Computed values

According to PBE, NiPdTi₂Si₄ (Pm, #6) (remark: doubtful) has an electronic density of states near the Fermi level (within about 0.2 eV) of 0.327 states/eV per atom.

According to SCAN, Al₈Cu₂Ni₅Co (Cmmm, #65) has an electronic density of states near the Fermi level (within about 0.4 eV) of 0.388 states/eV per atom.

At the PBEsol level, PtRhRu₂ (P3m1, #156) (-3.6% strain along [1-100], no Poisson relaxation) shows an average distance from each atom to its closest neighbor of 2.602 Å, a d_min(Ru–first shell) of 2.569 Å and a maximum first-shell bond length around ruthenium of 2.722 Å.

According to PBE, a sheet of ZnGeCl₆ (at the lattice parameters of ZnGeBr₆) has a lowest Γ-point phonon frequency excluding acoustic modes (imaginary reported as negative) of 39.09 cm^-1.

At the r²SCAN level, ordered W₀.₅Mo₀.₅P₁.₅Sb₀.₅ (Cm, #8) shows a volume per atom of 16 Å3/atom.

According to PBE, RhCuO₂ (I4₁/amd, #141) has a lowest Γ-point phonon frequency excluding acoustic modes (imaginary reported as negative) of 47.96 cm^-1.

According to LDA (VWN), ordered CoSi₀.₅Ge₀.₅ (P4/mmm, #123) (+2% strain along [110], no Poisson relaxation) has a magnetic moment per atom of 0.3 μB/atom.

Measurements on unstrained NiO (Fm-3m) find a volume of 9.11 Å³/atom (diffraction). According to PBEsol, NiO (R-3m, #166) (ε_[11-20] = +2%, uniaxial) has a volume per atom of 9 Å3/atom.

At the r²SCAN+D3(BJ) level, ordered GaTe₀.₅Se₀.₅ (P3m1, #156) (under 6 GPa pressure) shows a volume per atom of 24 Å3/atom.

According to PET-OMat-S (machine-learned potential), Al₃N₂P (P3m1, #156) has a lowest Γ-point phonon frequency excluding acoustic modes (imaginary reported as negative) of 103.7 cm^-1.

According to PBEsol+D3, ordered GaP₀.₅As₀.₅ (Pmn2₁, #31) (under biaxial strain of +1% in the (001) plane) has a CBM effective mass of 0.07 mₑ.

At the PBEsol level, Cd3ZnS4 (Pm) (-1% biaxial strain in the (001) plane) shows a mh* (harmonic average over directions) of 0.316 mₑ, a strain energy Es of 1.877 meV atom⁻¹ and an average in-plane normal stress (+ tensile, − compressive) of -1.106 GPa.

At the PBE level, MgTi11Si8 (P4/m) (-0.8% biaxial strain in the (001) plane) shows a unit cell dimension a of 6.655 Å, a c-axis length of 6.918 Å, a density ρ of 4.203 g/cm3, an average distance from each atom to its closest neighbor of 2.499 Å, a d_min(Si–first shell) of 2.359 Å and a maximum first-shell bond length around silicon of 2.689 Å.

According to LDA, ordered Ge₀.₂₅Si₀.₇₅O₂ (C2, #5) (under biaxial strain of -1% in the (100) plane) has a unit cell dimension a of 6.955 Å, a b-axis lattice constant of 6.869 Å, a c-axis length of 6.754 Å, a density ρ of 2.932 g/cm3, an average distance from each atom to its closest neighbor of 1.623 Å and a d_min(Si–first shell) of 1.609 Å.

According to PET-MAD-S 1.6 (machine-learned potential), Sr2TiSnO6 (I4/m) (-0.5% biaxial strain in the (001) plane) has a strain energy Es of 0.594 meV atom⁻¹ and an average in-plane normal stress (+ tensile, − compressive) of -1.516 GPa.

At the MS2 level, InLiTe₂ (P-4m2, #115) shows a CBM effective mass of 0.16 mₑ.

According to PBE, Zn₃PAs (Cmme, #67) has an electronic density of states near the Fermi level (within about 0.2 eV) of 0.190 states/eV per atom.

At the r²SCAN+D3(BJ) level, a sheet of BP shows an electron affinity (EA) of 4.2 eV.

At the PET-MAD-S 1.6 (machine-learned potential) level, AlGa₂P₃ (I-4m2, #119) shows a lowest Γ-point phonon frequency excluding acoustic modes (imaginary reported as negative) of 99.33 cm^-1.

At the r²SCAN level, Al3Ni2 (R-3m) shows a volume per atom of 13 Å3/atom.

According to PBE, MgH₂MoO₅ (P-1, #2) has a maximum first-shell bond length around magnesium of 2.175 Å.

According to PBE+SOC, NaCsTe (P4/nmm) has a volume per atom of 46 Å3/atom.

At the PBEsol level, NbInO₄ (Cmmm, #65) shows a unit cell dimension a of 6.763 Å, a b-axis lattice constant of 6.980 Å, a c-axis length of 3.135 Å, a density ρ of 6.099 g/cm3, an average distance from each atom to its closest neighbor of 2.001 Å and a d_min(In–first shell) of 2.121 Å.

At the PBEsol level, VNb₃C₂N₂ (P3m1, #156) shows a formation energy from the elements of -0.8 eV atom⁻¹.